First-principles data

Crystal; Space group; Case; experimental value; Theory; Remark; Result
AlAs3GaIn; P3m1, no. 156; -; -; LAK; -; hole mass (harmonic mean over directions) 0.199 m_e
LaO3Sc; P6_3/mmc, no. 194; -; LaO3Sc (perovskite, Pnma): density = 5.786 g/cm³ (from unit-cell volume); GGA-PBEsol; -; "lattice constant a 3.736 Å; lattice constant c 12.22 Å; density 5.210 g/cm³; mean distance to the nearest neighbour 2.122 Å; shortest distance from Sc to its first shell of neighbours 2.019 Å; longest distance from Sc to its first shell of neighbours 2.157 Å"
AlGa2In2N5; Imm2, no. 44; +2% biaxial strain parallel to (001); -; LDA; -; hole mass (harmonic mean over directions) 0.270 m_e
Ge5Si3; Cm, no. 8; +3% biaxial strain parallel to (001); -; GFN1-xTB (tight binding); -; "energy relative to the unstrained cell 15.63 meV/atom; mean in-plane stress, positive in tension 3.404 GPa"
hexagonal ILi; -; -1.5% biaxial strain parallel to (0001); ILi (Fm-3m): highest zone-centre phonon = 144 cm⁻¹ (film, far-infrared transmission); GGA-PBEsol; without LO-TO splitting; highest zone-center phonon 320 cm-1
Hg2S3SeZn2; P3m1, no. 156; -; -; SevenNet-0 (machine-learned potential); -; volume 24.3 Å³/atom
AgIO6Sr2; Fm-3m, no. 225; -; -; MACE-MPA-0 (machine-learned potential); -; lowest optical phonon at the zone centre (negative if imaginary) -165.8 cm⁻¹
FeNi2Pt; Pmmm, no. 47; +0.8% biaxial strain parallel to (001); -; GGA-PBEsol; -; "lattice constant a 2.621 Å; lattice constant b 3.545 Å; lattice constant c 5.179 Å; density 12.71 g/cm³; mean distance to the nearest neighbour 2.497 Å; shortest distance from Ni to its first shell of neighbours 2.440 Å"